First-principles data

formula, space group, case, method, remark, result, experiment
MoP2, C2/m, at 12 GPa, LDA, -, electronic density of states near the Fermi level (within about 0.2 eV) 0.185 states/eV per atom, -
1T-PdS2, -, -, rVV10, without LO-TO splitting, highest Γ-point phonon frequency 302 cm-1, "PdS2 (Pbca): highest zone-centre phonon 482 cm⁻¹ (film, 10 nm, polarized Raman)"
Ca1 Mg1 O6 Sn2, "R3, rhombohedral", -, mTASK, -, average electron effective mass 0.41 m_e, -
Pb5 S1 Se2 Te2, "R3m, rhombohedral", -, LDA, -, enthalpy of formation -0.5 eV atom⁻¹, -
Ga2 Ta1 Ti4 V1, "I4/mmm, tetragonal", -, HSE, -, theoretical energy band gap 0.0 eV, -
Rh2AuAl, P4/mmm, -, r²SCAN, -, frequency of the lowest Γ-point optical mode (negative values denote imaginary frequencies) 63.97 cm-1, -
Ge3 Sn1 Te4, "I-42m, tetragonal", -, LDA, -, electronic density of states near the Fermi level (within about 0.2 eV) 0.450 states/eV per atom, -
Al2 Ni3 Ta1, "P4/mmm, tetragonal", -, SevenNet-0 (machine-learned potential), -, atomic volume 13 A^3/atom, -
As2 Lu1 Mg2, "P-3m1, trigonal", -, LDA, -, enthalpy of formation -0.8 eV atom⁻¹, -
K1 Na1 Si2 Tl2, "P4mm, tetragonal", -, r²SCAN, -, atomic volume 28 A^3/atom, -
GeH3Cl, Cmc21, at 4.5 GPa, HSE06+D3, -, theoretical lowest direct bandgap 6.030 eV, -
MoIr3, P63/mmc, +2.4% biaxial strain in the (11-20) plane, r²SCAN, -, strain perpendicular to the (11-20) plane -1.366 %, -
Bi1 Ir1 Ti1, "F-43m, cubic", at 2 GPa, vdW-DF-C09, -, atomic volume 20 A^3/atom, -
Hf1 O4 Sn1, "Cmmm, orthorhombic", -, r²SCAN, -, atomic volume 12 A^3/atom, -
As1 Li6 Sb1, "P4/nmm, tetragonal", 2 + 2 superlattice, r²SCAN, -, average electron effective mass 0.39 m_e, -
Nb1 Pt1 S8 Ta2, "Pmm2, orthorhombic", -, HSE06+D3(BJ), -, enthalpy of formation -1.0 eV atom⁻¹, -
In5 N1 P4, "Imm2, orthorhombic", -, B3LYP, -, theoretical energy band gap 0.7 eV, -
BeCdSeTe, Cc, -, r²SCAN, -, atomic volume 25 A^3/atom, -
D022 TaPt3, "I4/mmm, tetragonal", -, HSE, without LO-TO splitting, highest Γ-point phonon frequency 175 cm-1, -
Mg1 O4 Sn1 Zn2, "Pmm2, orthorhombic", -, B1WC, -, theoretical energy band gap 2.2 eV, -
Pb2 S2 Se1 Sn2 Te1, "Pmmm, orthorhombic", -, LDA, -, enthalpy of formation -0.4 eV atom⁻¹, -
C1 Mg1 O3, "P321, trigonal", -, evGW0@r2SCAN, -, theoretical lowest direct bandgap 9.072 eV, -
Hf1 O6 Sn1 Ti1, "P312, trigonal", -, revTPSS, -, enthalpy of formation -2.7 eV atom⁻¹, -
Cu2 Li1 S2 Se2 V1, "P2, monoclinic", -, LDA, -, incompressibility 30 GPa, -
C3 Hf1 Nb2, "P-3m1, trigonal", -, GGA-PBEsol, without LO-TO splitting, highest Γ-point phonon frequency 683 cm-1, -
Hf1 N1 Zr1, "Cmmm, orthorhombic", -, HSE, -, theoretical energy band gap 0.0 eV, -
Hf2 Pt1 Se6, "R-3, rhombohedral", -, rVV10, without LO-TO splitting, highest Γ-point phonon frequency 208 cm-1, -
Na5LiO6, Cm, -, r²SCAN, -, mean interatomic distance between lithium and its 5 nearest neighbouring atoms 2.107 angstrom; mean interatomic distance between sodium and its 5 nearest neighbouring atoms 2.334 angstrom, -
As2 Ga1 In5 Sb4, "Cm, monoclinic", -, GGA-PBEsol, -, elastic Debye temperature θD 213.3 K, -
As4 Ba4 Hg1 Zn3, "P1, triclinic", on the lattice of Ca4Zn3HgAs4, r²SCAN, without LO-TO splitting, highest Γ-point phonon frequency 245 cm-1, -
ilmenite-type LiNbO3, "R-3, rhombohedral", -2% biaxial strain in the (11-20) plane, r²SCAN, without LO-TO splitting, highest Γ-point phonon frequency 794 cm-1, "unstrained LiNbO3 (R-3): highest zone-centre phonon 738 cm⁻¹ (powder, Raman scattering)"
cinnabar-type CdTe, -, -, PET-MAD-S 1.6 (machine-learned potential), -, atomic volume 31 A^3/atom, CdTe (F-43m): volume 34.01 Å³/atom (diffraction)